DFT results

With PET-OMAD-S (machine-learned potential), we obtain for Ag3Au3InSn (P-6m2) (1 + 1 superlattice) a single-crystal elastic constant C44 of 24.92 GPa, a max. Γ phonon freq. (computed cell) of 158.5 1/cm, a ν_VRH of 0.410, a polycrystalline longitudinal sound velocity of 3.178 km/s, a vt (polycrystal) of 1.239 km/s and a Debye temperature from elastic wave velocities of 159.3 K.
With r2SCAN meta-GGA, we obtain for a 2D sheet of WSe2 (bilayer, one layer rotated by 180°, Se directly above W) an electron affinity of 3.7 eV.
As measured, SrTiO3 (Pm-3m) has a band gap of 3.2 eV (powder, photoelectrochemical photocurrent spectrum). With WC, we obtain for cubic SrTiO3 a calculated electronic band gap of 1.8 eV.
With SCAN, we obtain for Al2AsP (Pmmm) (3 + 3 superlattice) a D(E) averaged from about 0.4 eV below to about 0.4 eV above EF of 0.288 states/eV per atom.